Task: estimate the DFT (LDA) result for N substituting for O (4-fold site) in LiMnVO4 in Cmcm (12.5% N) (remark: not the ground state).
Answer: net spin magnetisation per cell 9 μB and highest spin magnetic moment among all atomic sites 3.461 μB

Q: What does DFT-PBEsol give for the Pt-Mn compound PtMn in No. 123 (remark: not the ground state)?
A: The cell volume per atom is 14 Å3/atom.
Experimentally, it has a volume of 13.79 Å³/atom (diffraction).